Computed values

We ran PW91 on Na3As (space group P63/mmc, hexagonal) and found that its volume per atom is 25.7 Å³/atom. In the lab, it shows a volume of 25.17 Å³/atom (diffraction). When Na2HPO4 (space group P21, monoclinic) (+0.5% uniaxial strain along [010]) is calculated with PBEsol, the volume per atom is 11.4 Å³/atom. We ran PBE on HfZr3O8 (space group Amm2) (+1.5% uniaxial strain along [010]) and found that its volume per atom is 11.5 Å³/atom. When LuAlO3 (space group P3m1, trigonal) is calculated with PBE, the volume per atom is 12.2 Å³/atom. When MoPBr (space group P-6m2) is calculated with LDA, the volume per atom is 17.6 Å³/atom. We ran PBE on CaF2-type CoSi2 and found that its volume per atom is 12.9 Å³/atom. When it is measured, the volume is 12.87 Å³/atom (diffraction). When Al2GaInSe6 (space group Cm, monoclinic) (+1.2% biaxial strain in the (001) plane) is calculated with PET-MAD-S 1.6+D3(BJ) (machine-learned potential), the volume per atom is 27.7 Å³/atom. When Hf5SnN8 (space group R-3m, rhombohedral) (-2% biaxial strain in the (0001) plane) is calculated with MACE-MPA-0 (machine-learned potential), the volume per atom is 12.9 Å³/atom. We ran PW91 on GaIn2N3 (space group P-3m1, trigonal) and found that its volume per atom is 12.1 Å³/atom. When Bi3In5 (space group I4/mcm, tetragonal) is calculated with PET-OMAD-S (machine-learned potential), the volume per atom is 27.9 Å³/atom. When HfGeTiSiO8 (space group I-4m2, tetragonal) (at 5 GPa) is calculated with PBEsol, the volume per atom is 10.6 Å³/atom. When B2SbN (space group P-4m2, tetragonal) is calculated with r2SCAN, the volume per atom is 12.0 Å³/atom.